Calculations on In2PAs (P3m1) with PBEsol yield a volume of 21.8 Å³ per atom.

With vdW-DF2, we obtain for orthorhombic KNbO3 (P = 5 GPa) a volume of 13.4 Å³ per atom. In experiments on KNbO3 (Amm2) at ambient pressure, the volume is 12.94 Å³/atom (diffraction).

Calculations on rhombohedral Cu3 Mg2 O6 Sb1 (R-3c, no. 167) with PBEsol (remark: doubtful) yield a hole mass (harmonic mean over directions) of 5.255 m_e.

With r2SCAN, we obtain for tetragonal Cd2 In1 Sc3 (P4/mmm, no. 123) (remark: without LO-TO splitting) a highest zone-center phonon frequency of 202 cm⁻¹.

Calculations on orthorhombic Ba3 Mo1 N3 (Cmcm, no. 63) with r2SCAN yield a formation energy of -0.89 eV per atom.

Calculations on TaVSi (P-62m) with LDA yield a density of states within about 0.2 eV of the Fermi level of 1.297 states/eV per atom, a largest spin moment on one atom of 0.000 μB and a spin polarisation near the Fermi level of -20.64 %.

With r²SCAN+D3(BJ), we obtain for trigonal Hf2 Pt2 S3 Se5 (P3m1, no. 156) a lattice constant a of 3.670 Å, a lattice constant c of 23.02 Å, a density of 7.657 g/cm³, a mean distance to the nearest neighbour of 2.524 Å, a shortest distance from Pt to its first shell of neighbours of 2.427 Å and a longest distance from Pt to its first shell of neighbours of 2.501 Å.

With HSE03, we obtain for Au2CdSiSe3Te (Cm) a computed band gap of 0.58 eV.